{"formula": "cubic Li2S", "xc": "r²SCAN+rVV10", "calculated bandgap energy [eV]": 3.80}
{"formula": "ordered CdSe0.25S0.75", "sg": "P-43m", "xc": "PBE+D3(BJ)", "calculated bandgap energy [eV]": 1.15}
{"formula": "CuW", "sg": "P4/nmm", "xc": "LAK", "calculated bandgap energy [eV]": 0.00}
{"formula": "MoTa2N3", "sg": "P-6m2", "xc": "DFT-PBE", "calculated bandgap energy [eV]": 0.00}
{"formula": "GaBNP", "sg": "P3m1", "case": "biaxially strained by +3% in the (0001) plane", "xc": "HSE06@PBE", "calculated bandgap energy [eV]": 1.14}
{"formula": "rocksalt RbI", "xc": "DFT-HSE06", "calculated bandgap energy [eV]": 5.02, "expt.": "band gap = 6.1 eV (rocksalt)"}
{"formula": "HgPb3F8", "sg": "Pm-3m", "xc": "HSE06@PBE", "calculated bandgap energy [eV]": 4.54}
{"formula": "layered CoLiO2", "sg": "R-3m", "xc": "mBJ", "calculated bandgap energy [eV]": 3.86}
{"formula": "zincblende BP", "xc": "WC", "calculated bandgap energy [eV]": 1.14, "expt.": "band gap = 2.0 eV (adamantine, 300 K)"}
{"formula": "rocksalt BaTe", "case": "-0.75% uniaxial deformation along [001]", "xc": "DFT (LDA)", "calculated bandgap energy [eV]": 1.40}
{"formula": "MgTe", "sg": "F-43m", "xc": "HSE06@PBE", "calculated bandgap energy [eV]": 3.23, "expt.": "band gap = 3.5 eV (quoted in the Experimental column of Table 1)"}
{"formula": "ZrHfO4", "sg": "I41/a", "xc": "DFT-PBE", "calculated bandgap energy [eV]": 4.35}
{"formula": "CsHgF3", "sg": "Pm-3m", "case": "on the lattice of CsCdF3", "xc": "GW (G0W0@PBE)", "calculated bandgap energy [eV]": 2.58}
{"formula": "Ga3P2As", "sg": "P3m1", "xc": "DFT-PBEsol", "calculated bandgap energy [eV]": 1.18}
{"formula": "vacancy-ordered double perovskite SnCs2Cl6", "sg": "Fm-3m", "xc": "GW (G0W0@PBE)", "calculated bandgap energy [eV]": 5.24, "expt.": "band gap = 3.9 eV (vacancy-ordered double perovskite)"}
{"formula": "HfTa3C4", "sg": "I4/mmm", "xc": "DFT-PBE", "calculated bandgap energy [eV]": 0.00}
{"formula": "zincblende AlSb", "case": "+3% uniaxial deformation along [110]", "xc": "GLLB-SC", "calculated bandgap energy [eV]": 1.65, "expt.": "unstrained AlSb (F-43m): band gap = 1.6 eV"}
{"formula": "Na", "sg": "Im-3m", "case": "+6.75% shear strain between [110] and [001]", "xc": "DFT-r2SCAN", "calculated bandgap energy [eV]": 0.00, "expt.": "unstrained Na (bcc, Im-3m): band gap = 0 eV (a metal, no gap)"}
{"formula": "NbWC", "sg": "R3m", "case": "in the unit cell of WMoC", "xc": "PW91", "calculated bandgap energy [eV]": 0.00}
{"formula": "calcite CaCO3", "xc": "HSE06@PBE", "calculated bandgap energy [eV]": 7.22}
{"formula": "beta′-AuZn", "xc": "RPBE", "calculated bandgap energy [eV]": 0.00, "expt.": "band gap = 0 eV (CsCl type, a metal, no gap)"}
{"formula": "gamma-CuTi", "case": "biaxially strained by +2% in the (001) plane", "xc": "DFT-PBEsol", "calculated bandgap energy [eV]": 0.00}
{"formula": "rocksalt AgCl", "case": "at p = 4 GPa", "xc": "HSE06@PBE", "calculated bandgap energy [eV]": 2.35, "expt.": "AgCl (Fm-3m) at ambient pressure: band gap = 3.2 eV (298 K)"}
{"formula": "LiF", "sg": "Fm-3m", "case": "+1% biaxial strain in the (111) plane", "xc": "SCAN", "calculated bandgap energy [eV]": 9.90, "expt.": "unstrained LiF (Fm-3m): band gap = 14.2 eV"}